With BEEF-vdW, we obtain for orthorhombic Co1 Ni5 (Cmmm) a net magnetization of 0.80 μB/atom.

Calculations on tetragonal B1 Fe2 (I4/mcm) (+1.2% isotropic strain within the (001) plane) with r2SCAN+rVV10 yield an electronic density of states near the Fermi level (within about 0.2 eV) of 0.477 states/eV per atom, a degree of spin polarisation around EF of -54.82 % and a max. atomic spin moment ms of 2.459 Bohr magnetons. Experimentally, unstrained B1 Fe2 (tetragonal CuAl2-type, I4/mcm) has an ordered moment of 1.9 μB (for Fe).

With HSE, we obtain for monoclinic Ca2 S3 Se3 Sn4 (P2/m) an average electron effective mass of 0.21 m_0.

With WC, we obtain for monoclinic Co3 Pd1 Te8 (C2/m) (-1.6% uniaxial deformation along [010]) an electronic density of states near the Fermi level (within about 0.4 eV) of 0.583 states/eV per atom.

Calculations on NaLi2Ba3SbBi2 (Cm) with r2SCANh (remark: doubtful: it includes the strain energy of another functional's geometry) yield a relative energy vs. Amm2 ordering of 2.696 meV per atom.

Calculations on Cs2LiMnI6 (P-3m1) with HSEsol yield a max. atomic spin moment ms of 4.317 Bohr magnetons.

Calculations on rhombohedral double perovskite Ba2BiSbO6 (+1% equibiaxial strain in (0001), other strain components zero) with HSE yield a calculated smallest direct gap of 3.926 eV, a median optical excitation energy of 8.833 eV, a strain-induced change in total energy of 2.702 meV per atom and a mean in-plane normal stress in the tension-positive convention of 3.033 GPa.

With rVV10, we obtain for triclinic C2H8ClNOPb (P-1) (remark: doubtful) a directionally averaged hole effective mass (harmonic mean) of 4.800 m_0.

Calculations on triclinic In4 Te4 Zr1 (P-1) (+1% uniaxial deformation along [001]) with GGA-PBEsol yield a unit-cell parameter a of 4.223 Å, a lattice parameter b of 7.218 Å, a length of lattice vector c of 9.577 Å, a density of 6.500 g/cm³, an average nearest-neighbor distance of 2.992 Å and a minimum distance from In to its nearest neighbors of 3.089 Å.

With GGA-PBEsol, we obtain for triclinic Al1 Au3 O6 (P-1) (remark: doubtful: it relaxed to a cell whose proportions differ from the given one's by over 8%) a static εr of 10.4.

Calculations on trigonal F6 Rb2 Tc1 (P-3m1) with GGA-PBEsol yield a cell volume per atom of 16.1 A^3/atom. As measured, it has a volume of 16.21 Å³/atom (200 K, diffraction).

Calculations on rhombohedral Co3 Ir1 Y2 (R-3m) with GGA-PBEsol (remark: doubtful: it relaxed to a cell whose proportions differ from the given one's by over 8%) yield a frequency of the lowest Γ-point optical mode (negative values denote imaginary frequencies) of 89.83 cm^-1.

Calculations on hexagonal Co3 Ge1 Si2 Ti3 (P-6) (+3% uniaxial deformation along [0001]) with r²SCAN yield a calculated band gap of 0.00 eV.

Calculations on orthorhombic Ca3 N1 Sb2 Sc1 (Immm) with r²SCAN yield a calculated smallest direct gap of 0.423 eV.

Calculations on monoclinic C4 Ge5 Si7 (Pm) with MACE-MPA-0 (machine-learned potential) yield a frequency of the lowest Γ-point optical mode (negative values denote imaginary frequencies) of 76.33 cm^-1.

Calculations on tetragonal Ba4 Bi2 O1 (I4mm) with GGA-PBEsol yield a cell volume per atom of 36.3 A^3/atom.